| crystal | space group | lab value | functional | V/N [Å³/atom] |
|---|---|---|---|---|
| AgAlTe2 | Pna21 | AgAlTe2 (I-42d): volume 29.31 Å³/atom (diffraction) | DFT (r2SCAN) | 30.8 |
| orthorhombic Ca1 Mg1 Te2 | No. 33 | - | DFT (PBE) | 36.4 |
| orthorhombic Fe1 K1 Na3 O3 | No. 36 | - | DFT (r2SCAN) | 18.2 |
| orthorhombic Ir4 Mn3 | No. 71 | - | DFT (r2SCAN) | 13.7 |
| cubic Lu2 Mn1 O4 | No. 227 | - | r2SCAN+U | 13.9 |
| hexagonal Sn5 Sr3 | No. 189 | Sn5 Sr3 (Cmcm): volume 30.90 Å³/atom (diffraction) | DFT (r2SCAN) | 32.7 |
| orthorhombic Ca1 Eu3 Ni4 | No. 25 | - | DFT (r2SCAN) | 22.4 |
| LiMoS2 | P-1 | volume 15.02 Å³/atom (diffraction) | DFT (r2SCAN) | 15.4 |
| Re7CoN2 | P-6m2 | - | DFT (r2SCAN) | 12.5 |
| tetragonal F1 Ru1 Sn1 Sr1 | No. 129 | - | DFT (r2SCAN) | 20.9 |
| monoclinic Al4 Co5 Zn1 | No. 12 | - | DFT (r2SCAN) | 11.3 |
| tetragonal Ag5 Rb1 Se3 | No. 125 | volume 22.83 Å³/atom (diffraction) | r2SCAN+rVV10 | 22.2 |
| trigonal Mn1 S2 Zn1 | No. 156 | - | r2SCAN+rVV10 | 20.2 |
| monoclinic yttrium trichloride | No. 12 | volume 31.05 Å³/atom (diffraction) | r2SCAN+D4 | 30.8 |
| monoclinic ordered InTe0.5S0.5 | No. 8 | - | r2SCAN+rVV10 | 31.6 |
| Cs2KAuF6 | I4/mmm | - | r2SCAN+rVV10 | 20.0 |
| tetragonal N2 Th1 Y1 | No. 141 | - | DFT (r2SCAN) | 16.1 |
| orthorhombic tellurium(IV) oxide | No. 19 | volume 15.23 Å³/atom (diffraction) | r2SCAN+D4 | 15.4 |
| Na2NiPdF6 | R3 | - | DFT (r2SCAN) | 12.6 |
| hexagonal P1 Ru1 Ti1 | No. 189 | - | DFT (r2SCAN) | 13.7 |
| LiCrVTe3 | Cmc21 | - | r2SCAN+rVV10 | 22.5 |
| tetragonal C1 Ni1 Ta2 | No. 129 | - | DFT (r2SCAN) | 12.9 |
| tetragonal Cs1 I4 Li1 Mg1 | No. 82 | - | DFT (r2SCAN) | 46.7 |
| monoclinic Fe3 Nb2 O12 Ti2 | No. 12 | - | DFT (PBE) | 11.3 |
| tetragonal Ag1 Cs2 F6 Ni1 | No. 139 | - | r2SCAN+U | 16.4 |
| cubic Lu1 Mn1 Pd1 Rh1 | No. 216 | - | DFT (r2SCAN) | 16.8 |
| Ruddlesden-Popper Eu2TiO4 | - | - | DFT (r2SCAN) | 13.3 |
| BaAl2 | Fd-3m | - | r2SCAN+rVV10 | 25.3 |
| rhombohedral Cd1 Mo6 Se8 | No. 148 | - | DFT (r2SCAN) | 21.0 |
| orthorhombic Be1 Ni2 Si1 | No. 74 | - | DFT (r2SCAN) | 9.8 |
| B2 TiRu | - | volume 14.47 Å³/atom (diffraction) | DFT (r2SCAN) | 14.4 |
| full-Heusler Ru2TaAl | - | - | DFT (r2SCAN) | 14.5 |